DFT results

DFT-HSE06 run on Ir3Ru13 (P4/mmm, no. 123), on the lattice of Fe13Ir3 finished: computed band gap = 0.00 eV
DFT (LDA) run on OsRbCsO4 (C2, no. 5) (remark: doubtful: it includes the strain energy of another functional's geometry) finished: formation energy = -1.60 eV/atom
DFT-r2SCAN run on Co4TaSc3 (P4/mmm, no. 123), +2% biaxial strain in the (001) plane, other dimensions held finished: density of states within about 0.2 eV of the Fermi level = 0.915 states/eV per atom, energy relative to the unstrained cell = 11.87 meV/atom, mean in-plane stress, positive in tension = 6.343 GPa
r2SCAN+rVV10 run on titanium disulfide (P6_3/mmc, no. 194) (remark: doubtful: it includes the strain energy of another functional's geometry) finished: formation energy = -1.41 eV/atom [observed: TiS2 (P-3m1): formation enthalpy = -407 kJ/mol (powder, thermochemical tables of Kubaschewski et al.)]
DFT-PBEsol run on PdCs2O2 (Immm, no. 71), on the lattice of Rb2PdO2 finished: transverse speed of sound in a polycrystal = 2.265 km/s, elastic Debye temperature = 290.9 K
DFT-r2SCAN run on calcium ferrite-type CaAl2O4, +3% biaxial strain in the (001) plane finished: volume = 9.8 Å³/atom [observed: unstrained CaAl2O4 (P21/c): volume = 12.76 Å³/atom (diffraction)]
MACE-MPA-0+D3(BJ) (machine-learned potential) run on AuLa2LiO2Te2 (P-4m2, no. 115), on the lattice of LiLa2AuO2Se2 finished: bulk modulus = 110 GPa
DFT (LDA) run on Zn3HgCdTe5 (R3m, no. 160) finished: hole mass (harmonic mean over directions) = 0.128 m_e